Simulation summary

Formula & Symmetry & Case & observed & Method & Remark & Calculated smallest direct gap [eV] \\
\hline
B1 BrK & - & - & band gap = 7.6 eV & GW (G0W0@PBE) & - & 6.963 \\
WMo3S8 & P-6m2 & -1% biaxial strain in the (0001) plane & - & GFN1-xTB (tight binding) & doubtful: it relaxed to a cell whose proportions differ from the given one's by over 8% & 0.997 \\
AsLi$_{2}$PS$_{6}$ & Cm & (100)-plane biaxial strain: +1% & - & HSE06@PBE & - & 2.853 \\
ordered InP$_{0.75}$As$_{0.25}$ & Amm2 & - & - & r2SCANh & - & 1.012 \\
Na$_{3}$O$_{4}$Sb & P-43n & - & - & HSE06@PBE & - & 4.106 \\
luzonite-type In$_{0.25}$Ga$_{0.75}$As & - & - & In0.25Ga0.75As (alloy, F-43m): band gap = 1.18 eV (film, strained on GaAs, optical measurement) & HSEsol & - & 0.563 \\
HgBr (mercury bromide) & I4/mmm & uniaxial strain ε = +1.6% along [100] & - & r2SCAN+D3(BJ) & - & 2.872 \\
HfSnO$_{4}$ (hafnium tin oxide) & P-4m2 & pressure: 3 GPa & - & vdW-DF-C09 & - & 1.804 \\
Na$_{2}$CdHfO$_{4}$ (sodium cadmium hafnium oxide) & I-4m2 & pressure: 3 GPa & - & HSE06@PBE & - & 4.572 \\
ordered Si$_{0.5}$Ge$_{0.5}$ & Pmma & - & - & GGA-PBE & - & 0.615 \\
Zn$_{2}$InGa$_{3}$O$_{8}$ (zinc indium gallium oxide) & R-3m & - & - & GGA-PBE & - & 2.088 \\
Si & C2/m & - & Si (Fd-3m): smallest direct gap = 3.34 eV (at zone centre) & PBE0@PBE & - & 1.671 \\
rock-salt SSr & Fm-3m & - & smallest direct gap = 4.83 eV (NaCl structure, 2 K, at X) & HSE06@PBE & - & 4.063 \\
cubic BaO$_{3}$Zr & - & (110)-plane biaxial strain: +0.8% & unstrained BaO3Zr (cubic perovskite, Pm-3m): smallest direct gap = 4.86 eV (UV-visible transmittance) & HSE06@PBE & - & 5.155 \\
Mg$_{2}$N$_{2}$O$_{7}$ & C2/m & - & - & HSE06@PBE & - & 1.944 \\
RbAu$_{3}$Se$_{2}$ (rubidium gold selenide) & P-3m1 & - & - & HSE06@PBE & - & 2.237 \\
Y4MgZnS8 & F-43m & at 0.5 GPa & - & AM05 & - & 1.040 \\
Pb2SnSe2Te & Imm2 & - & - & r²SCAN & - & 0.176 \\
LiCaAlF$_{6}$ (lithium calcium aluminum fluoride) & P-31c & - & band gap = 12.65 eV (single crystal, synchrotron VUV reflection and luminescence excitation spectra) & GLLB-SC & - & 13.83 \\
FH$_{2}$La & P6/mmm & uniaxial strain ε = -1% along [11-20] & - & HSE06@PBE & - & 3.261 \\
BiGe$_{2}$S$_{5}$Sb & P3m1 & - & - & HSE06@PBE & - & 0.851 \\
NaBiZr$_{2}$O$_{6}$ (sodium bismuth zirconium oxide) & Pmm2 & - & - & HSE06@PBE & - & 4.918 \\
Tl$_{2}$Se (thallium selenide) & - & isolated sheet & - & HSE06@PBE & - & 2.115 \\
Zn2Ga2O5 & P63/mmc & on the lattice of Zn2In2O5 & - & HSE06@PBE & - & 2.232 \\
ordered W$_{0.5}$Mo$_{0.5}$Te$_{2}$ & P-6m2 & - & - & GGA-PBE & - & 0.969 \\
Sr$_{2}$AlTaO$_{6}$ (strontium aluminum tantalum oxide) & P4/mmm & - & - & SCAN & - & 2.020 \\
AlAsB$_{2}$N$_{2}$ & Cm & fixed AlB$_{2}$N$_{2}$P cell & - & HSE & - & 2.115 \\
Br$_{2}$H$_{8}$N$_{4}$Zn & C2/m & (001)-plane biaxial strain: +1% & - & DFT-LDA & - & 4.317 \\
NaCl-type BaSe & - & - & smallest direct gap = 3.66 eV (NaCl structure, 2 K, at X) & GW (G0W0@PBE) & - & 3.204 \\
ordered Sn$_{0.25}$Si$_{0.25}$Ge$_{0.5}$ & I-42d & -3% (001) biaxial strain, out-of-plane dimension fixed & - & HSE06@PBE & - & 1.057 \\
Sc5GaN6 & P2/m & on the lattice of Sc5InN6 & - & GGA-PBEsol & - & 0.288 \\
GeLi$_{4}$O$_{6}$Si & Cm & uniaxial strain ε = +2.4% along [001] & - & GGA-PBEsol & - & 4.364 \\